r²SCAN gives In2GaAlO6 in Cm a calculated band gap E_g of 2.8 eV.

HSE predicts that 2H epsilon-GaSe has a calculated band gap E_g of 1.9 eV. In the lab, it shows a band gap of 2.01 eV (hexagonal layered, 300 K, photoluminescence).

r²SCAN predicts that N1 Nb1 O3 Ti1 in P1̄ has a calculated band gap E_g of 2.1 eV.

evGW0 gives dolomite-type BaTi(BO₃)₂ in R3̄ a calculated band gap E_g of 5.6 eV.

HSE gives Al1 I1 S1 in Pca2₁ a calculated band gap E_g of 4.0 eV.

HSE gives Ba4 Bi2 O1 in I4/mmm a calculated band gap E_g of 1.1 eV.

HSE predicts that Cu3 K1 S2 in P3̄m1 has a calculated band gap E_g of 2.6 eV. In the lab, Cu3 K1 S2 (C2/m) shows a band gap of 1.46 eV (powder, UV-vis absorption).

r²SCAN gives Cu1 O1 P1 Th1 in P4/nmm a calculated band gap E_g of 0.0 eV.

HSE predicts that Cu2 Se4 Tl2 Zr1 in C2/m has a calculated band gap E_g of 0.8 eV.

HSE gives KAg2PS4 in I-42m a calculated band gap E_g of 2.3 eV. Measurements on it find a band gap of 2.92 eV (powder, optical absorption edge).

HSE predicts that Al6 Cd4 O12 Se1 in I4̄3m has a calculated band gap E_g of 4.1 eV.

HSE gives Br1 I1 Zn1 in Cc a calculated band gap E_g of 4.0 eV.